Calculated properties

trigonal Ag2Hf(PO4)2 in P-3; r2SCANh; calculated VBM–CBM gap 4.35 eV
Co3CuAl4 in P4/mmm, (001) surface; DFT (r2SCAN); γ_surf 1.76 J/m2
orthorhombic Ce-Ni compound CeNi in Cmcm; r2SCAN+rVV10; E_f -0.23 eV per atom [experiment: formation enthalpy -60.6 kJ/mol (powder, high-temperature direct synthesis calorimetry)]
trigonal BaCa2V2O8 (barium calcium vanadium oxide) in P-3, (10-11) slab; r2SCAN+U; γ_surf 0.30 J/m2
orthorhombic Ba-Rh compound Ba4Rh in Cmce; DFT (r2SCAN); incompressibility 11 GPa
ScSbTe3 in R3m, gap: HSE06, wavelength: 589, thickness: 500; r2SCAN with independent particles and HSE06's gap, at long wavelengths; n(0) (IPA) 4.24; independent-particle birefringence Δn in the long-wavelength limit 0.290
trigonal Pd-Cd-In compound Pd2CdIn2 (0001) surface in P-3m1; DFT (r2SCAN) (remark: on (0001), S next to In, H to Pd); kinetic barrier to dissociation of surface-bound H2S with the r2SCAN meta-GGA 0.16 eV; r²SCAN transition state energy for dissociative chemisorption of H2S -0.037 eV; r2SCAN dissociative adsorption energy of H2S (adjacent fragments) -0.67 eV
monoclinic ordered ZnSnAs0.5P1.5 in C2; hybrid DFT (HSE06); E_f -0.26 eV per atom